DFT results

hexagonal RbLuO2 (space group P6_3/mmc, hexagonal) by an estimate of Ce³⁺'s light (r²SCAN+U ΔSCF and a learned potential's force constants) => estimated Ce³⁺ Stokes shift 0.26 eV, est. emission FWHM per band (Ce³⁺ doublet, 300 K) 219 meV
monoclinic Rb2SrHfO4 (space group P2/c, monoclinic) by an estimate of Ce³⁺'s light (r²SCAN+U ΔSCF and a learned potential's force constants) => estimated Ce³⁺ Stokes shift 0.31 eV, est. emission FWHM per band (Ce³⁺ doublet, 300 K) 234 meV
SrCa(CO3)2 (space group Pmc21) by an estimate of Ce³⁺'s light (PBEsol ΔSCF and a learned potential's force constants) => estimated Ce³⁺ Stokes shift 0.19 eV, est. emission FWHM per band (Ce³⁺ doublet, 300 K) 180 meV
y-Y2Si2O7 by an estimate of Ce³⁺'s light (PBEsol ΔSCF and a learned potential's force constants) => estimated Ce³⁺ Stokes shift 0.38 eV, est. emission FWHM per band (Ce³⁺ doublet, 300 K) 249 meV
LiSrGaN2 (space group C2/m), site: Sr1 by an estimate of Ce³⁺'s light (r²SCAN+U ΔSCF and a learned potential's force constants) => estimated Ce³⁺ Stokes shift 0.15 eV, est. emission FWHM per band (Ce³⁺ doublet, 300 K) 155 meV
orthorhombic RbBa2Sr2Ca2H5S4 (space group Ccce, orthorhombic) by an estimate of Ce³⁺'s light (PBEsol ΔSCF and a learned potential's force constants) => estimated Ce³⁺ Stokes shift 0.50 eV, est. emission FWHM per band (Ce³⁺ doublet, 300 K) 362 meV
LaAlBr6 (space group Pnna) by an estimate of Ce³⁺'s light (r²SCAN+U ΔSCF and a learned potential's force constants) => estimated Ce³⁺ Stokes shift 0.11 eV, est. emission FWHM per band (Ce³⁺ doublet, 300 K) 127 meV
tetragonal Ba2LuSi2O2Se4F3 (space group P4/mmm, tetragonal) by an estimate of Ce³⁺'s light (PBEsol ΔSCF and a learned potential's force constants) => estimated Ce³⁺ Stokes shift 0.25 eV, est. emission FWHM per band (Ce³⁺ doublet, 300 K) 194 meV
cubic K2LiGdH6 (space group Fm-3m, cubic) by an estimate of Ce³⁺'s light (PBEsol ΔSCF and a learned potential's force constants) (remark: in a strongly distorted host) => estimated Ce³⁺ Stokes shift 0.52 eV, est. emission FWHM per band (Ce³⁺ doublet, 300 K) 392 meV
hexagonal YAlO3 (space group P63/mmc) by an estimate of Ce³⁺'s light (r²SCAN+U ΔSCF and a learned potential's force constants) => estimated Ce³⁺ Stokes shift 0.15 eV, est. emission FWHM per band (Ce³⁺ doublet, 300 K) 168 meV
cubic Rb2LiLaH6 (space group Fm-3m, cubic) by an estimate of Ce³⁺'s light (r²SCAN+U ΔSCF and a learned potential's force constants) => estimated Ce³⁺ Stokes shift 0.23 eV, est. emission FWHM per band (Ce³⁺ doublet, 300 K) 284 meV
Ba8Sr8Y8Al5Si3O37N3 (space group P1), site: Y1 by an estimate of Ce³⁺'s light (PBEsol ΔSCF and a learned potential's force constants) => estimated Ce³⁺ Stokes shift 0.29 eV, est. emission FWHM per band (Ce³⁺ doublet, 300 K) 220 meV
triclinic LaMgBePN4 (space group P1, triclinic), site: La2 by an estimate of Ce³⁺'s light (PBEsol ΔSCF and a learned potential's force constants) => estimated Ce³⁺ Stokes shift 0.31 eV, est. emission FWHM per band (Ce³⁺ doublet, 300 K) 241 meV
LiBaMgGaSiN4 (space group I-4) by an estimate of Ce³⁺'s light (r²SCAN+U ΔSCF and a learned potential's force constants) => estimated Ce³⁺ Stokes shift 0.17 eV, est. emission FWHM per band (Ce³⁺ doublet, 300 K) 171 meV
orthorhombic Ba2CaGa2N4 (space group Pnna, orthorhombic) by an estimate of Ce³⁺'s light (r²SCAN+U ΔSCF and a learned potential's force constants) => estimated Ce³⁺ Stokes shift 0.27 eV, est. emission FWHM per band (Ce³⁺ doublet, 300 K) 210 meV
monoclinic Li10BaLa4Al4SiO20 (space group Cm, monoclinic) by an estimate of Ce³⁺'s light (PBEsol ΔSCF and a learned potential's force constants) => estimated Ce³⁺ Stokes shift 0.25 eV, est. emission FWHM per band (Ce³⁺ doublet, 300 K) 207 meV
orthorhombic ordered Na0.5Li0.5CaLuSiO4F2 (space group Fdd2, orthorhombic) by an estimate of Ce³⁺'s light (PBEsol ΔSCF and a learned potential's force constants) => estimated Ce³⁺ Stokes shift 0.31 eV, est. emission FWHM per band (Ce³⁺ doublet, 300 K) 227 meV
orthorhombic CaZn(CO3)2 (space group Pmna, orthorhombic) by an estimate of Ce³⁺'s light (PBEsol ΔSCF and a learned potential's force constants) => estimated Ce³⁺ Stokes shift 0.19 eV, est. emission FWHM per band (Ce³⁺ doublet, 300 K) 191 meV
trigonal BaMgO2 (space group P3_121, trigonal) by an estimate of Ce³⁺'s light (r²SCAN+U ΔSCF and a learned potential's force constants) => estimated Ce³⁺ Stokes shift 0.38 eV, est. emission FWHM per band (Ce³⁺ doublet, 300 K) 251 meV
monoclinic LiSrAlN2 (space group P2_1/c, monoclinic) by an estimate of Ce³⁺'s light (r²SCAN+U ΔSCF and a learned potential's force constants) => estimated Ce³⁺ Stokes shift 0.30 eV, est. emission FWHM per band (Ce³⁺ doublet, 300 K) 229 meV
monoclinic CaZn(SO4)2 (space group C2/m, monoclinic), site: Zn by an estimate of Ce³⁺'s light (r²SCAN+U ΔSCF and a learned potential's force constants) => estimated Ce³⁺ Stokes shift 0.19 eV, est. emission FWHM per band (Ce³⁺ doublet, 300 K) 176 meV
monoclinic ordered LiSr0.75Ca0.25Ga0.75Al0.25N2 (space group Pm, monoclinic) by an estimate of Ce³⁺'s light (r²SCAN+U ΔSCF and a learned potential's force constants) => estimated Ce³⁺ Stokes shift 0.27 eV, est. emission FWHM per band (Ce³⁺ doublet, 300 K) 216 meV
orthorhombic LiGdSi2N4 (space group Pca2_1, orthorhombic) by an estimate of Ce³⁺'s light (r²SCAN+U ΔSCF and a learned potential's force constants) => estimated Ce³⁺ Stokes shift 0.32 eV, est. emission FWHM per band (Ce³⁺ doublet, 300 K) 240 meV
monoclinic Lu2SCl4 (space group C2/c, monoclinic) by an estimate of Ce³⁺'s light (r²SCAN+U ΔSCF and a learned potential's force constants) => estimated Ce³⁺ Stokes shift 0.34 eV, est. emission FWHM per band (Ce³⁺ doublet, 300 K) 226 meV